Calculated properties

Calculations on FeB-type HfSi (under biaxial strain of +2.4% in the (100) plane, other dimensions fixed) with RPBE yield a density of states within about 0.2 eV of the Fermi level of 0.226 states/eV per atom. Calculations on Si4GeC3 [P-43m] (+1% uniaxial strain along [111], other dimensions held) with GGA-PBE (remark: doubtful) yield a density of states within about 0.2 eV of the Fermi level of 0.111 states/eV per atom. Experimentally, Cu2FeGeS4 (I-42m) has an ordered moment of 3.5 μB (for Fe, 4.2 K, powder neutron diffraction). Calculations on stannite-type Cu$_{2}$FeGeS$_{4}$ with revPBE yield a density of states within about 0.2 eV of the Fermi level of 0.236 states/eV per atom, a spin polarisation near the Fermi level of -34.65 % and a largest spin moment on one atom of 2.952 μB. In experiments on unstrained CoFe (Pm-3m), the ordered moment is 2.9 μB (for Fe, ordered alloy, neutron diffraction and magnetometer). Calculations on CsCl-type CoFe ((001) biaxial strain, ε = -1.2%) with r²SCAN yield a density of states within about 0.2 eV of the Fermi level of 0.364 states/eV per atom, a mean Fermi velocity of 6.481 10⁵ m/s, a spin polarisation near the Fermi level of -30.12 % and a largest spin moment on one atom of 3.024 μB. With r2SCAN+rVV10, we obtain for Ge$_{2}$PdPt$_{5}$Si [Amm2, #38] ((001) biaxial strain, ε = +2.4%) a density of states within about 0.2 eV of the Fermi level of 0.200 states/eV per atom. With GGA-PBEsol, we obtain for Co$_{3}$Mn$_{2}$Pd [P3m1, #156] (shear strain of +4.5% between the [0001] and [11$\bar{2}$0] directions) a density of states within about 0.2 eV of the Fermi level of 1.282 states/eV per atom, a spin polarisation near the Fermi level of -34.36 %, a largest spin moment on one atom of 1.718 μB, an energy relative to the unstrained cell of 6.481 meV/atom and a shear stress of 4.105 GPa. With revPBE, we obtain for CoGeNiSi [Pmn2$_{1}$, #31] (keeping the NiPtGeSi lattice) a density of states within about 0.2 eV of the Fermi level of 0.512 states/eV per atom. Calculations on Ge$_{2}$PbSn [P$\bar{4}$m2, #115] (under biaxial strain of -1.5% in the (110) plane, other dimensions fixed) with PW91 (remark: doubtful) yield a density of states within about 0.2 eV of the Fermi level of 0.116 states/eV per atom. With DFT-LDA, we obtain for Mo$_{2}$Nb [P$\bar{3}$m1, #164] a density of states within about 0.2 eV of the Fermi level of 0.558 states/eV per atom. With r²SCAN, we obtain for LaRh3B [Pm-3m] a density of states within about 0.2 eV of the Fermi level of 0.691 states/eV per atom. With SCAN, we obtain for N$_{4}$TaTi$_{2}$W [P3m1, #156] ((0001) biaxial strain, ε = +3%) a density of states within about 0.2 eV of the Fermi level of 0.423 states/eV per atom. Calculations on C$_{5}$Ti$_{3}$VW [R3m, #160] (shear strain of +1.5% between the [0001] and [1$\bar{1}$00] directions) with GGA-PBE yield a density of states within about 0.2 eV of the Fermi level of 0.401 states/eV per atom, an energy relative to the unstrained cell of 1.472 meV/atom and a shear stress of 3.128 GPa. With PBE+D3(BJ), we obtain for a nanosheet of As$_{2}$GePb (keeping the PbSiAs$_{2}$ lattice) a density of states within about 0.2 eV of the Fermi level of 0.182 states/eV per atom. With revTPSS, we obtain for NiSbTe$_{4}$ [P2/m, #10] a density of states within about 0.2 eV of the Fermi level of 0.577 states/eV per atom. Calculations on Al$_{6}$Ir$_{2}$Pt [Pmmm, #47] ((001) biaxial strain, ε = +0.5%) with r²SCAN yield a density of states within about 0.2 eV of the Fermi level of 0.374 states/eV per atom. With GGA-PBEsol, we obtain for ordered Zr$_{0.5}$Ti$_{0.5}$Si$_{2}$ [Amm2, #38] (under biaxial strain of +3% in the (001) plane, other dimensions fixed) a density of states within about 0.2 eV of the Fermi level of 0.276 states/eV per atom, an energy relative to the unstrained cell of 29.60 meV/atom and a mean in-plane stress, positive in tension of 9.802 GPa.